Simulation summary

At the vdW-DF-C09 level, ZnSnSb2 [I-42d, tetragonal] ([110] axis strained uniaxially by -3%) shows an average volume per atom of 31.5 Å³/atom. According to HISS, YNiB2 [Amm2, orthorhombic] (at p = 6 GPa) has an average volume per atom of 12.9 Å³/atom. At the MACE-MPA-0 (machine-learned potential) level, Nb2Ni [Fmmm, orthorhombic] shows an average volume per atom of 15.7 Å³/atom. In the lab, Ge (Fd-3m) shows a volume of 22.64 Å³/atom (298 K, diffraction). At the GFN1-xTB (tight binding) level, hexagonal-diamond Ge [P63/mmc] shows an average volume per atom of 24.3 Å³/atom. At the SCAN level, Rb2Ca2SbBi [P4mm, tetragonal] shows an average volume per atom of 41.9 Å³/atom. According to optPBE-vdW, YSc2C2 [P-3m1, trigonal] has an average volume per atom of 18.2 Å³/atom. At the r²SCAN+rVV10 level, NbCu5 [Cmmm, orthorhombic] shows an average volume per atom of 12.5 Å³/atom. In experiments on LuOI (P4/nmm), the volume is 22.80 Å³/atom (293 K, diffraction). According to rev-vdW-DF2, LuOI [P4/nmm, tetragonal] has an average volume per atom of 22.7 Å³/atom. At the PET-OMat-S (machine-learned potential) level, InBiO2 [P63/mmc] (-1.2% biaxial strain in the (11-20) plane) shows an average volume per atom of 17.2 Å³/atom. According to PBEsol, Rb4RuO4 [C2/m, monoclinic] has an average volume per atom of 20.8 Å³/atom. At the PET-OMat-S (machine-learned potential) level, Hg3NBr3 [Pm, monoclinic] shows an average volume per atom of 29.0 Å³/atom. According to PBEsol, Zn6SSe2Te3 [Pm, monoclinic] has an average volume per atom of 24.4 Å³/atom. According to r²SCAN+rVV10, TiNi2B2 [I4/mmm, tetragonal] has an average volume per atom of 9.3 Å³/atom. Experiment gives NaInI4 (P21/c) a volume of 42.34 Å³/atom (diffraction). At the MACE-MPA-0 (machine-learned potential) level, NaInI4 [I-4] shows an average volume per atom of 52.8 Å³/atom. At the r2SCAN level, VWIrAu [Pmmm, orthorhombic] shows an average volume per atom of 14.8 Å³/atom. Measurements on unstrained TiAu (Pm-3m) find a volume of 17.23 Å³/atom (diffraction). According to r²SCAN+SOC, B11 TiAu [P4/nmm] (+2.4% uniaxial strain along [001]) has an average volume per atom of 16.8 Å³/atom. At the r²SCAN+D3(BJ) level, ordered Sn2Se2.5S0.5 [P2/m, monoclinic] shows an average volume per atom of 25.5 Å³/atom. At the MACE-MPA-0 (machine-learned potential) level, CaPtPb2O6 [Cmmm, orthorhombic] ([100] axis strained uniaxially by +1.5%) shows an average volume per atom of 15.0 Å³/atom. At the MACE-MPA-0 (machine-learned potential) level, La2In2Si3Ge [P3m1] shows an average volume per atom of 24.1 Å³/atom. At the r2SCAN level, ordered Ga0.5Al0.5N [R3m, rhombohedral] (-1% (10-10) biaxial strain) shows an average volume per atom of 10.8 Å³/atom. At the Stillinger-Weber (force field) level, Zn6S3Se2Te [P-4m2, tetragonal] shows an average volume per atom of 22.5 Å³/atom. As measured, ScBiO3 (C2) has a volume of 13.73 Å³/atom (diffraction). According to PET-MAD-S 1.6 (machine-learned potential), ScBiO3 [R-3, rhombohedral] has an average volume per atom of 13.8 Å³/atom. At the HSE06 level, Cu3AlS4 [I-42m, tetragonal] shows an average volume per atom of 18.1 Å³/atom. According to HSE12s+SOC, Pd3PtGe4 [Pm, monoclinic] has an average volume per atom of 16.0 Å³/atom. According to HSE06, AgRhS2 [P3m1, trigonal] has an average volume per atom of 18.1 Å³/atom. According to HSE06, MgHg4S3Te2 [R3m] has an average volume per atom of 29.2 Å³/atom. At the PET-OMat-S (machine-learned potential) level, Rh2PdZn3 [P4/mmm, tetragonal] (-0.5% (100) biaxial strain) shows an average volume per atom of 13.9 Å³/atom. According to PET-MAD-S 1.6 (machine-learned potential), Sr2RuAuSi2 [P-4m2, tetragonal] (remark: doubtful: it relaxed to a cell whose proportions differ from the given one's by over 8%) has an average volume per atom of 23.1 Å³/atom. In the lab, ZrPd3 (P63/mmc) shows a volume of 15.74 Å³/atom (diffraction). According to revTPSS, ZrPd3 [Pm-3m, cubic] has an average volume per atom of 15.7 Å³/atom. Experimentally, unstrained InTaO4 (P2/c) has a volume of 11.98 Å³/atom (diffraction). At the r2SCAN level, wolframite InTaO4 [P2/c] (+1% uniaxial strain along [010]) shows an average volume per atom of 12.1 Å³/atom. According to PBEsol, TiMoVCrC2 [P4mm, tetragonal] has an average volume per atom of 10.9 Å³/atom. At the rVV10 level, ordered MoS0.25Te1.75 [P3m1, trigonal] shows an average volume per atom of 25.4 Å³/atom.